hexagonal titania (P6$_{2}$22, no. 180) by r2SCAN meta-GGA => mean atomic volume 19.7 A^3/atom [observed: TiO2 (P42/mnm): volume 10.39 Å³/atom (300 K, diffraction)]
ZnI2O6 (P3), sheet, 2 layers by PBE+D3 (remark: doubtful) => EA 2.37 eV
tetragonal tantalum tetratelluride (P4/mcc, no. 124) by r2SCAN meta-GGA => mean atomic volume 30.3 A^3/atom [observed: TaTe4 (P4cc): volume 28.89 Å³/atom (diffraction)]
rhombohedral Zn$_{2}$NCl (R3m, no. 160), freestanding sheet, 3L by optB88-vdW => calculated band gap 0.00 eV [observed: bulk Zn2NCl (Pna21): band gap 3.21 eV]
(110)-oriented cubic TiPtSi surface (F-43m, no. 216), thickness t = 10.4 Å by GGA-PBE => ionisation energy 4.20 eV
monoclinic MgCd$_{2}$Zn$_{3}$O$_{6}$ (Cm, no. 8) by GGA-PBEsol => mean atomic volume 13.2 A^3/atom
monoclinic TaNbC (C2/m, no. 12), $\mathrm{F_{C}}$ defect, doped at 1 in 8, biaxially strained by +1.5% in the (11-20) plane by GGA-PBE => calculated gap between the highest occupied and lowest unoccupied levels 0.000 eV
rhombohedral Mg$_{2}$TiSnO$_{6}$ (R3, no. 146) by rigid-ion Morse (force field) => K$_{0}$ 156 GPa
HfSe (P-6m2), (11-20) surface, 7.0 Å film by DFT-LDA => work function Φ 3.87 eV
hexagonal carborundum (P-6m2, no. 187), freestanding sheet, layer count 1 by DFT-LDA => ionisation energy 5.27 eV [observed: SiC (phase not stated): ionisation energy 6.46 eV (p-type; sum of electron affinity and band gap)]
tetradymite-type Bi$_{2}$Te$_{2}$Se, freestanding sheet, 3L by PBE+D3(BJ) => EA 4.65 eV
TiNbC2 (R-3m), neutral Ti vacancy, 28-atom cell, from the pure elements by GGA-PBEsol => defect formation energy 7.04 eV
(110)-oriented orthorhombic Nb$_{3}$MoCo$_{2}$ surface (Fmm2, no. 42), thickness t = 6.4 Å by GGA-PBEsol => surface formation energy 2.97 J/m2
(001)-oriented gamma-lithium metaaluminate surface, thickness t = 7.9 Å by PW91 => ionisation energy 6.38 eV
monoclinic ScInGa$_{3}$AlN$_{6}$ (Cm, no. 8) by DFT-LDA (remark: doubtful: it includes the strain energy of another functional's geometry) => formation energy from the elements -0.92 eV atom⁻¹
(110)-oriented D03 triiron aluminide surface, thickness t = 8.0 Å by r2SCAN meta-GGA (remark: doubtful: it includes the strain energy of another functional's geometry) => surface formation energy 2.15 J/m2